Sc$_{2}$YN$_{3}$ (space group P$\bar{3}$m1) was studied in DFT-PBE, where its energy of formation equals -1.8 eV per atom.

ordered PtNiGe$_{0.25}$Si$_{1.75}$ (space group Pm) was studied in SevenNet-0 (machine-learned potential), where its lowest optical phonon at the zone centre (negative if imaginary) equals 51.15 cm⁻¹.

Within DFT-r2SCAN, InGaO$_{3}$ (space group Cm) (-2% uniaxial strain along [010]) is found to have a hole mass (harmonic mean over directions) of 1.727 m_e.

MoRu (space group P$\bar{6}$m2) (+0.8% biaxial strain in the (0001) plane) was studied in DFT-PBEsol, where its strain normal to the (0001) plane equals -0.514 %.

Within DFT-PBEsol, ordered Cd$_{0.2}$Zn$_{0.8}$S (space group R3m) (+1.5% uniaxial strain along [0001]) is found to have a hole mass (harmonic mean over directions) of 0.510 m_e, an energy relative to the unstrained cell of 1.498 meV/atom and a uniaxial stress, positive in tension of 1.720 GPa.

C40 CrSi$_{2}$ was studied in MACE-MPA-0 (machine-learned potential), where its bulk modulus equals 206 GPa. Experiment gives it a bulk modulus of 172 GPa (single crystal).

BaSnP$_{2}$O$_{8}$ (space group C2/m) (-4.5% uniaxial strain along [010]) was studied in MACE-MPA-0 (machine-learned potential), where its energy relative to the unstrained cell equals 13.98 meV/atom and its uniaxial stress, positive in tension equals -6.654 GPa.

Within DFT-PBE, TiNbRu$_{2}$ (space group Fm$\bar{3}$m) is found to have a lattice constant a of 6.255 Å, a density of 9.306 g/cm³ and a mean distance to the nearest neighbour of 2.709 Å.

Within SevenNet-l3i5 (machine-learned potential), Sn$_{3}$In$_{2}$O$_{6}$ (space group I4/mmm) (remark: doubtful: it relaxed to a cell whose proportions differ from the given one's by over 8%) is found to have a lowest optical phonon at the zone centre (negative if imaginary) of -200.6 cm⁻¹.

Within HSE06@PBE, ordered Ga$_{0.5}$Al$_{0.5}$Sb (space group Pmc2$_{1}$) is found to have a calculated band gap of 1.0 eV.

HfVPtSe$_{6}$ (space group P3m1) was studied in DFT (LDA), where its density of states within about 0.2 eV of the Fermi level equals 0.350 states/eV per atom, its spin polarisation near the Fermi level equals 60.88 % and its largest spin moment on one atom equals 1.258 μB.

Within DFT-PBEsol, ordered In$_{0.5}$Ga$_{0.5}$N (space group P$\bar{4}$m2) (-2% biaxial strain in the (001) plane) is found to have a lowest optical phonon at the zone centre (negative if imaginary) of 141.3 cm⁻¹.

Sn3Si2 (space group Cm) was studied in LAK (remark: doubtful), where its mean electron mass equals 0.16 electron masses.

Within TPSS, KMgYN$_{2}$ (space group P$\bar{4}$m2) (at 4 GPa) (remark: doubtful) is found to have a hole mass (harmonic mean over directions) of 2.683 m_e.

ScCuCr2S4 (space group P4/mmm) was studied in DFT-PBE, where its net moment equals 0.0 μB per atom.

Hg$_{3}$Te$_{2}$S (space group P$\bar{3}$m1) was studied in SevenNet-l3i5 (machine-learned potential) (remark: without LO-TO splitting), where its top optical phonon equals 152 cm⁻¹.